beta-quartz GeO2 by DFT (PBEsol) => electron effective mass 0.39 electron masses
CuAgCl2 (space group P4/mmm) by SevenNet-l3i5 (machine-learned potential) => shear modulus (Hill average) 6.95 GPa, Young's modulus (Hill average) 19.94 GPa, elastic constant C11 60.92 GPa, elastic constant C12 46.85 GPa, elastic constant C13 47.80 GPa, elastic constant C33 59.00 GPa
Pt2NiCu9 (space group P4/mmm) by PW91 => volume 12.4 Å³ per atom
ZrSi2 (space group Cmcm), +0.5% biaxial strain in the (001) plane by vdW-DF2 => volume 18.3 Å³ per atom; vs expt.: unstrained ZrSi2 (Cmcm): volume 16.79 Å³/atom (diffraction)
Ti4VCN4 (space group Immm) by GFN1-xTB (tight binding) => volume 8.7 Å³ per atom
ordered Cd0.75Zn0.25Te (space group Cm), biaxial ε∥ = +1.5%, (001) plane by GLLB-SC => calculated smallest direct gap 1.261 eV
EuTe (space group Fm-3m) by DFT (PBEsol) => volume 32.3 Å³ per atom; vs expt.: volume 35.68 Å³/atom (diffraction)
Li8SiGeO8 (space group Amm2), -0.5% [010] uniaxial strain by PBE+D3 => electron effective mass 0.64 electron masses
MoTi (space group Cmmm), +3% [001] uniaxial strain by DFT (LDA) (remark: doubtful) => energy relative to the unstrained cell 6.401 meV/atom
HfSiC2 (space group P3m1) by DFT (PBEsol) => calculated smallest direct gap 1.317 eV
Bi2Te3 (space group R-3m), biaxial ε∥ = -0.8%, (0001) plane by HSE06@PBE => calculated smallest direct gap 0.573 eV; vs expt.: unstrained Bi2Te3 (R-3m): smallest direct gap 0.18 eV
CaAl2C2 (space group P2/m) by DFT (r2SCAN) => formation energy 0.05 eV per atom
WMoS4, sheet, on the lattice of WMoSe4 by DFT (PBE) => electron affinity 4.75 eV
SnHfO4 (space group P2/c), biaxial ε∥ = -1.2%, (010) plane by DFT (PBE) => volume 14.1 Å³ per atom
InY5N6 (space group P2/m) by PET-MAD-S 1.6 (machine-learned potential) => lowest optical phonon at the zone centre (negative if imaginary) 87.07 cm⁻¹
LiLaVAs2 (space group Pmmm), spins alternating (010) planes by WC (remark: doubtful: it includes the strain energy of another functional's geometry) => energy relative to the ferromagnetic start -182.7 meV per V atom
double perovskite LiSr2ReO6 (space group Fm-3m), +3% uniaxial strain along [111] by PBE0 => calculated band gap 3.80 eV
In2SbAsSe3Te3, sheet, keeping the Ga2SbAsSe3Te3 lattice by DFT (LDA) (remark: doubtful) => ionization energy 5.29 eV
VNb4C5 (space group R-3m) by PET-OMAD-S (machine-learned potential) (remark: without LO-TO splitting) => highest zone-center phonon 654 cm⁻¹
In3GaSe2S2 (space group R3m), +3% biaxial strain in the (0001) plane by MACE-MPA-0+D3(BJ) (machine-learned potential) => volume 28.3 Å³ per atom
FeAuOSe (space group Cmme) by DFT (PBE) => density of states within about 0.4 eV of the Fermi level 0.693 states/eV per atom, largest spin moment on one atom 3.228 μB
ordered Si0.25Ge0.75O2 (space group Cmmm) by SevenNet-l3i5 (machine-learned potential) => energy relative to the Immm order -1.783 meV/atom
tetragonal HfO2 by GW (G₀W₀@PBE) => calculated band gap 6.17 eV; vs expt.: HfO2 (monoclinic, P21/c): band gap 6.0 eV (approximate)
ordered Ga0.5Al0.5As (space group P3m1) by DFT (PBEsol) => shear modulus (Hill average) 40.07 GPa, Young's modulus (Hill average) 101.1 GPa, elastic constant C11 130.0 GPa, elastic constant C12 47.46 GPa, elastic constant C13 32.86 GPa
ordered Mg0.25Zn0.75O (space group P3m1), (0001) in-plane biaxial strain of +2%, no out-of-plane cell relaxation by DFT (PBEsol) => lowest optical phonon at the zone centre (negative if imaginary) 73.77 cm⁻¹
ilmenite NaSbO3, biaxial ε∥ = +1%, (0001) plane by DFT (PBEsol) => volume 13.3 Å³ per atom; vs expt.: unstrained NaSbO3 (R-3): volume 12.92 Å³/atom (diffraction)
Co3Fe3Mn2 (space group Pmm2), +2.4% [100] uniaxial strain by DFT (r2SCAN) => density of states within about 0.2 eV of the Fermi level 1.007 states/eV per atom, spin polarisation near the Fermi level -49.59 %, largest spin moment on one atom 2.956 μB
Al2CuTi (space group Imm2), +4.5% uniaxial deformation along [010], cell otherwise fixed by SevenNet-0 (machine-learned potential) => energy relative to the unstrained cell 11.11 meV/atom, uniaxial stress, positive in tension 5.085 GPa
Mn12SmErAs7 (space group P-6) by DFT (PBE) => lattice constant a 9.891 Å, lattice constant c 3.654 Å
CrO3 (space group Ama2), biaxial ε∥ = +1.6%, (010) plane by PET-MAD-S 1.6+D3(BJ) (machine-learned potential) => volume 14.1 Å³ per atom; vs expt.: unstrained CrO3 (Ama2): volume 14.71 Å³/atom (diffraction)
Ge3C (space group P-4m2) by GFN1-xTB (tight binding) => elastic constant C44 50.01 GPa, Poisson's ratio (Hill average) 0.290, Vickers hardness (empirical estimate) 7.056 GPa, longitudinal speed of sound in a polycrystal 5.499 km/s, transverse speed of sound in a polycrystal 2.992 km/s, elastic Debye temperature 377.2 K
Zn3Cd5S4Se4 (space group Cm) by DFT (r2SCAN) => volume 24.8 Å³ per atom